DFT results

HSE03 gives Cu4SiCO6 (C2) (at 2 GPa) a calculated energy band gap of 2.74 eV.
PBE+D3(BJ) predicts that gamma-ZnCl2 has a calculated energy band gap of 3.80 eV.
HSE06 hybrid DFT predicts that a free-standing 2D crystal of Mo1 S2 (uniaxially strained in-plane by -0.8%, normal to a shortest lattice vector) has a calculated energy band gap of 2.20 eV.
DFT (PBEsol) predicts that Ge1 Hf2 O6 (C2) has a calculated energy band gap of 4.29 eV.
DFT (PBEsol) gives Al1 Br2 P2 Sb1 (P2/m) a calculated energy band gap of 0.00 eV.
DFT (PBEsol) gives Br1 P1 Te2 Zn4 (Pmm2) a calculated energy band gap of 0.83 eV.
B3LYP gives Ge1 O4 Ti1 (Cmmm) a calculated energy band gap of 3.08 eV.
DFT (PBE) gives H6 La1 O6 Y1 (P-6) (ε_biax = -1.2% in the (0001) plane) a calculated energy band gap of 3.83 eV.
r2SCAN meta-GGA gives Ag6 Au1 Pd1 (P4/mmm) (ε_biax = -1.6% in the (001) plane) a calculated energy band gap of 0.00 eV.
HSE06 hybrid DFT gives a sheet of HfS2 a calculated energy band gap of 2.01 eV.
DFT (PBEsol) predicts that Sn6Ge3Si (R3m) has a calculated energy band gap of 0.00 eV.
vdW-DF predicts that Ag2 P2 Y1 (I4/mmm) (constrained to the YNi2P2 lattice) has a calculated energy band gap of 0.00 eV.
In experiments on Ba2 O6 Ti1 Zr1 (alloy, Pm-3m), the band gap is 3.3 eV (diffuse reflectance). DFT (PBEsol) predicts that Ba2 O6 Ti1 Zr1 (P4/mmm) has a calculated energy band gap of 2.18 eV.
PBE0@PBE gives a free-standing 2D crystal of O2 Pb1 Sn1 (under an in-plane biaxial strain of +0.8%) a calculated energy band gap of 3.97 eV.
DFT (PBE) predicts that N3 Ti1 Zr2 (P-3m1) (ε_biax = -1% in the (0001) plane) has a calculated energy band gap of 0.00 eV.
r²SCAN+D3(BJ) predicts that Br1 P1 Si1 (Ima2) (under uniaxial strain of +1% in the [001] direction) has a calculated energy band gap of 1.17 eV.
HSE06+D3(BJ) predicts that GeSi3O8 (P3) (+1.6% uniaxial strain along [0001]) has a calculated energy band gap of 6.56 eV.
HSE03 gives C1 O4 Si1 (Cmmm) a calculated energy band gap of 3.05 eV.
r2SCAN meta-GGA predicts that a free-standing 2D crystal of S3 Sn2 Te1 (constrained to the W2S3Te lattice) (remark: doubtful: the cells may differ in a second way, such as a distortion that only some of them made, so their differences needn't come from the stated change) has a calculated energy band gap of 0.00 eV.
PBE0+D3(BJ)-ATM predicts that K1 Mg1 N2 Sc1 (P-4m2) (under uniaxial strain of +0.8% in the [001] direction) has a calculated energy band gap of 3.17 eV.
TPSS gives Mo4 N5 Ti1 (R-3m) (constrained to the Zr4TiN5 lattice) a calculated energy band gap of 0.00 eV.
DFT (PBEsol) gives Si9 Sn1 (I-4m2) (constrained to the GeSi9 lattice) (remark: doubtful: the gap is so narrow that the bands may be crossed or inverted) a calculated energy band gap of 0.05 eV.
DFT (PBEsol) gives In2CH2 (I-4m2) a calculated energy band gap of 0.59 eV.
Measurements on ZrSiO4 (amorphous) find a band gap of 6.0 eV. GW (G0W0@PBE) predicts that ZrSiO4 (I-4m2) has a calculated energy band gap of 5.28 eV.
DFT (PBE) predicts that Cl3 Cs1 I1 Rb3 (Pm-3m) (under uniaxial strain of +2% in the [110] direction) has a calculated energy band gap of 4.34 eV.
HSE06@PBE predicts that MgPbCl2Br2 (Cm) (on the lattice of MgCdCl2Br2) has a calculated energy band gap of 3.51 eV.
HSEsol gives Cd1 I4 Pb1 (P3m1) (ε_biax = +1.2% in the (0001) plane) (remark: doubtful: the step to a band edge, which was taken from another method's bands, may not hold here) a calculated energy band gap of 2.66 eV.
B3PW91 gives SnSi7 (Pm) (+1% biaxial strain in the (001) plane) a calculated energy band gap of 1.12 eV.
HSE06 hybrid DFT predicts that Pd1 S4 Zr1 (P2/m) has a calculated energy band gap of 0.63 eV.
DFT-LDA predicts that As2 Mn2 Sr1 (P-3m1) (ferromagnetic) has a calculated energy band gap of 0.00 eV.
HSE06@PBE gives Cd1 Se1 Te5 Zn5 (P3m1) a calculated energy band gap of 1.21 eV.
DFT (PBE) predicts that Pt1 Rh1 (R-3m) (-4.5% biaxial strain in (10-10), no Poisson relaxation) has a calculated energy band gap of 0.00 eV.